compound  symmetry  system  theory  remark  result  experiment
Li2NbBiO6  R3  -  PBE  -  unit-cell edge length a 5.404 angstrom; length of lattice vector c 14.59 angstrom; ρ 5.558 g/cm³; mean nearest-neighbor separation 2.031 angstrom; distance from lithium to the closest atom in its first coordination shell 2.127 angstrom; maximum first-shell Li–neighbour separation r_max 2.276 angstrom  -
orthorhombic ordered In₀.₂₅Ga₀.₇₅P₀.₇₅Sb₀.₂₅  Pmm2  -  PBE  -  enthalpy of formation -0.26 eV/atom  -
cubic AlBLa₃  Pm3̄m  -  SCAN  -  density of electronic states g(E) within roughly 0.2 eV on either side of the Fermi level 0.976 states/eV per atom  -
rhombohedral bismuth(III) telluride  R3̄m  (0001) biaxial strain, ε = +1.5%  GFN1-xTB (tight binding)  -  energy relative to the unstrained structure 1.807 meV per atom; average in-plane stress (tensile positive) 0.636 GPa  -
CaY2CrO6  R-3  -3% biaxial strain in the (0001) plane, other dimensions held  PBEsol  -  density of electronic states g(E) within roughly 0.2 eV on either side of the Fermi level 0.546 states/eV per atom; DOS spin polarization near EF 100 %; max. atomic spin moment ms 1.830 Bohr magnetons; energy relative to the unstrained structure 28.95 meV per atom; average in-plane stress (tensile positive) -12.97 GPa  -
ThOs2B2  Fddd  +1% biaxial strain in the (010) plane  SevenNet-l3i5 (machine-learned potential)  without LO-TO splitting  highest-frequency Γ mode without LO–TO splitting 787 cm^-1  -
trigonal NbS₃SeW  P3m1  -  SevenNet-0 (machine-learned potential)  doubtful: it includes the strain energy of another functional's geometry  enthalpy of formation -0.83 eV/atom  -
hexagonal ordered Sc₀.₅Al₀.₅N  P6̄m2  -  PBEsol  -  mean atomic volume 11.6 Å3/atom  -
beta-triniobium octabromide  -  -  LDA  doubtful: the gap is so narrow that the bands may be crossed or inverted  calculated minimum direct band gap 0.050 eV  optical gap 0.37 eV (layer-dimerized low-temperature phase, single crystal, FTIR transmission spectroscopy)
tetragonal CN₄Zr₅  I4/m  -  MACE-MPA-0 (machine-learned potential)  -  compression modulus 244 GPa  -
B4 magnesia  -  (112̄0) biaxial strain, ε = +2%  LDA  -  calculated electronic band gap 3.34 eV  unstrained MgO (Fm-3m): band gap 7.83 eV
HfSTe  -  2D form, in-plane strain: -0.5%, biaxial  r2SCAN  -  ionization energy 4.84 eV  -
tetragonal BN₂Sc  P4/mmm  -  PET-OMAD-S (machine-learned potential)  -  G_VRH 166.5 GPa; Hill-averaged Young's modulus 403.5 GPa; elastic modulus C11 541.7 GPa; elastic modulus C12 20.42 GPa; elastic modulus C13 140.0 GPa; elastic modulus C33 413.9 GPa  -
hexagonal CuTi  P6̄m2  (0001) biaxial strain, ε = -2.4%  LDA  -  density of electronic states g(E) within roughly 0.2 eV on either side of the Fermi level 0.847 states/eV per atom; Fermi-surface average of vF 3.514 10⁵ m/s  -
trigonal AuGaTe₂  P3̄m1  -  PBEsol  -  enthalpy of formation -0.06 eV/atom  -
monoclinic Hf₂O₈TiV  P2  +2.4% uniaxial strain parallel to [010]  PBEsol  -  max. atomic spin moment ms 0.935 Bohr magnetons; energy relative to the unstrained structure 3.217 meV per atom; stress along the uniaxial loading direction (positive for tension) 3.539 GPa  -
ZnCdRh4O8  F-43m  -  PBE  -  ρ 7.079 g/cm³; mean nearest-neighbor separation 2.066 angstrom; unit-cell edge length a 8.764 angstrom; ⟨dNN⟩ (Cd site, 4-fold coordination) 2.172 angstrom  -
trigonal ordered W₀.₅Mo₀.₅SeTe  P3m1  under 1.5 GPa  LDA  -  electron effective mass 0.43 m₀  -
trigonal Ag₂IPbSb  P3m1  -  rev-vdW-DF2  -  elastic modulus C13 26.78 GPa; elastic modulus C33 44.19 GPa; elastic modulus C44 3.66 GPa; ν (Hill average) 0.407  -
triclinic ordered In₀.₅Al₀.₅Sb₀.₂₅P₀.₂₅As₀.₅  P1  ordered P1 structure with 67% unlike-atom pairs  r2SCAN  -  enthalpy of formation -0.42 eV/atom  -
monoclinic ordered InAl₀.₅Ga₀.₅O₃  Cm  (001) biaxial strain, ε = +0.8%  PET-OMAD-S (machine-learned potential)  -  energy relative to the unstrained structure 0.597 meV per atom; average in-plane stress (tensile positive) 1.025 GPa  -
trigonal ordered Ba₀.₅Ca₀.₅Sb₂O₆  P3̄1m  -  MACE-MPA-0 (machine-learned potential)  -  enthalpy of formation -2.09 eV/atom  -
tetragonal zinc manganite  I4₁/amd  -  PBEsol  not the ground state  max. atomic spin moment ms 3.617 Bohr magnetons  -
cubic ordered HgSe₀.₂₅Te₀.₇₅  P4̄3m  under uniaxial strain of -3.6% in the [111] direction, other dimensions fixed  PBE  -  softest optical mode frequency at q = 0 (negative if unstable) 10.55 cm^-1  -
Ir4GeSi3  Pmc21  -  SevenNet-0 (machine-learned potential)  -  compression modulus 131 GPa  -
trigonal Au₂BiCoIn  P3m1  -  PBE  -  enthalpy of formation 0.17 eV/atom  -
orthorhombic ordered Hf₀.₂₅Zr₀.₇₅O₂  Pmm2  -  SevenNet-l3i5 (machine-learned potential)  -  enthalpy of formation -3.35 eV/atom  -
orthorhombic vanadium disulfide  Imma  -  HSE06  -  max. atomic spin moment ms 1.236 Bohr magnetons  -
tetragonal O₆PbRuSr₂  P4/mmm  -  MACE-MPA-0 (machine-learned potential)  without LO-TO splitting  highest-frequency Γ mode without LO–TO splitting 725 cm^-1  -
GeSc2Se2Te2  I-4m2  +1.6% biaxial strain in the (001) plane  PET-OMat-S (machine-learned potential)  -  energy relative to the unstrained structure 5.753 meV per atom; average in-plane stress (tensile positive) 2.056 GPa  -
monoclinic HfMoSi₆Ti  P2  -  PBEsol  -  mean atomic volume 14.2 Å3/atom  -
rhombohedral BiO₆ScY₂  R3  -  PBEsol  -  ρ 6.233 g/cm³; mean nearest-neighbor separation 2.171 angstrom; unit-cell edge length a 5.713 angstrom; length of lattice vector c 14.92 angstrom; ⟨dNN⟩ (Y site, 6-fold coordination) 2.274 angstrom  -